Computed values

1. orthorhombic ThOF2 (Pmmn): r2SCAN meta-GGA (remark: without LO-TO splitting) highest zone-center phonon frequency 551 cm-1
2. rhombohedral CdAlPSe (R3m): PET-OMat-S (machine-learned potential) (remark: without LO-TO splitting) highest zone-center phonon frequency 388 cm-1
3. monoclinic ordered Ga0.25In0.75As (P2/m), 6 GPa: DFT (PBEsol) (remark: without LO-TO splitting) highest zone-center phonon frequency 218 cm-1
4. monoclinic Cd2SiO4 (C2/m): HSE06 hybrid DFT (remark: without LO-TO splitting) highest zone-center phonon frequency 802 cm-1
5. CuAu-ordered CuInS2 (P-4m2): vdW-DF2 (remark: without LO-TO splitting) highest zone-center phonon frequency 258 cm-1; vs measured: CuInS2 (I-42d): highest zone-centre phonon 328 cm⁻¹ (infrared spectroscopy)
6. tetragonal MgRh2NiC (magnesium rhodium nickel carbide) (P4/mmm): HISS (remark: without LO-TO splitting) highest zone-center phonon frequency 469 cm-1
7. orthorhombic Ta-Pt compound TaPt (Pmma): PET-OMAD-S (machine-learned potential) (remark: without LO-TO splitting) highest zone-center phonon frequency 179 cm-1
8. trigonal Sn3GeS2Se6 (P3m1), +2.4% uniaxial strain parallel to [1-100]: optPBE-vdW (remark: without LO-TO splitting) highest zone-center phonon frequency 300 cm-1
9. fluorite CaF2, under +2.25% shear between [110] and [001]: vdW-DF3-opt1 (remark: without LO-TO splitting) highest zone-center phonon frequency 330 cm-1; vs measured: unstrained CaF2 (fluorite, Fm-3m): highest zone-centre phonon 320 cm⁻¹ (Raman spectroscopy)
10. cubic LiTaRuGe (lithium tantalum ruthenium germanide) (F-43m): PET-OMat-S (machine-learned potential) (remark: without LO-TO splitting) highest zone-center phonon frequency 427 cm-1
11. cubic Sc-Zr-Ru-Fe compound ScZrRuFe (F-43m), (001)-plane biaxial strain: -1.5%: DFT (PBEsol) (remark: without LO-TO splitting) highest zone-center phonon frequency 276 cm-1
12. monoclinic NaLiSrBr4 (sodium lithium strontium bromide) (Cm), 3 GPa: DFT (PBEsol) (remark: without LO-TO splitting) highest zone-center phonon frequency 271 cm-1
13. monoclinic MgGeSb2O8 (C2/m): r2SCAN meta-GGA (remark: without LO-TO splitting) highest zone-center phonon frequency 833 cm-1
14. cubic KCdIrH6 (potassium cadmium iridium hydride) (F-43m): BLYP+D3(BJ)+SOC (remark: without LO-TO splitting) highest zone-center phonon frequency 2028 cm-1
15. cubic Ba2GaTaO6 (barium gallium tantalum oxide) (Fm-3m): DFT (PBEsol) (remark: without LO-TO splitting) highest zone-center phonon frequency 789 cm-1
16. hexagonal CoB (cobalt boride) (P6_3/mmc): HSE06 hybrid DFT (remark: without LO-TO splitting) highest zone-center phonon frequency 760 cm-1